{"compound": "LaCuOS", "space_group": "P4/nmm", "measured": "a = 3.994, c = 8.521 Å, density = 6.14 g/cm³ (measured density)", "method": "r²SCAN", "a-axis lattice constant [Å]": 3.976, "c-axis length [Å]": 8.529, "ρ [g/cm³]": 6.170, "mean nearest-neighbor separation [Å]": 2.381}